DFT results

crystal  space group  system  functional  remark  result  measured
monoclinic GeMoS3  #11  -  PBEsol  -  theoretical band gap 0.00 eV  -
Ti2N2ClBr  Pmm2  -0.75% biaxial strain in the (001) plane  MACE-MPA-0+D3(BJ) (machine-learned potential)  -  strain energy 1.250 meV per atom; mean in-plane stress σ∥ (positive = tensile) -1.545 GPa  -
trigonal SiC  #156  +1.5% biaxial strain in the (10-10) plane  PBEsol  -  theoretical band gap 1.44 eV  unstrained SiC (4H, P63mc): band gap = 3.3 eV (approximate)
3R-TaS2  R3m  -  rev-vdW-DF2  -  density of electronic states g(E) within roughly 0.2 eV on either side of the Fermi level 0.779 states/eV per atom; mean Fermi speed 2.610 10⁵ m/s  -
YAlO3  R-3c  +2.25% biaxial strain in the (0001) plane, other dimensions held  PBEsol  without LO-TO splitting  ω_max(Γ) 709 cm-1  -
WZ AlAs  -  -  PW91  -  Debye temperature (elastic) 379.7 K  AlAs (cubic, F-43m): Debye temperature = 417 K (300 K)
MnS2  Pa-3  -  SevenNet-l3i5 (machine-learned potential)  -  heat of formation -0.46 eV per atom  MnS2 (hauerite, Pa-3): formation enthalpy = -223.8 kJ/mol (298 K)
hexagonal LaHg2  #191  -  PBEsol  -  volumetric mass density 11.82 g/cc; average nearest-neighbor distance 3.049 Å; a-axis length 4.996 Å; cell length c 3.511 Å; average of the 3 shortest interatomic distances from the Hg site 2.884 Å  a = 4.958, c = 3.64 Å (diffraction)
orthorhombic SbSBr  #62  -  SevenNet-0+D3(BJ) (machine-learned potential)  -  volume per atom 25.6 Å3/atom  volume = 26.01 Å³/atom (diffraction)
tetragonal Co2Cu  #140  at 9 GPa  PBE  -  volume per atom 11.3 Å3/atom  -
rhombohedral Ca2SrP2O8  #166  +2.4% uniaxial strain along [0001]  PBEsol  -  volume per atom 11.8 Å3/atom  -
WC-type NbN  -  -1% uniaxial strain along [0001]  LDA  -  mean ε_trans 0.188 %  -
monoclinic Ga3AlB2N6  #8  -  r2SCAN  -  volume per atom 9.3 Å3/atom  -
rhombohedral NbSn3S8  #166  -  PW91  doubtful  density of electronic states g(E) within roughly 0.4 eV on either side of the Fermi level 0.306 states/eV per atom  -
monoclinic MnFe5Co  #8  +1.5% biaxial strain in the (100) plane  SevenNet-l3i5 (machine-learned potential)  -  volume per atom 11.6 Å3/atom  -
cubic TaWMoRu  #216  -  PW91  -  density of electronic states g(E) within roughly 0.2 eV on either side of the Fermi level 0.771 states/eV per atom; mean Fermi speed 3.981 10⁵ m/s  -